Simulation summary

monticellite (calcium magnesium orthosilicate) in Pnma
functional: DD-r2SCANH
calculated bandgap: 8.7 eV

orthorhombic SrNdCuS3 in Pnma
functional: HSE06
remark: 4f levels left out
calculated E_g (direct): 1.91 eV
measured: band gap = 1.94 eV (powder, diffuse reflectance)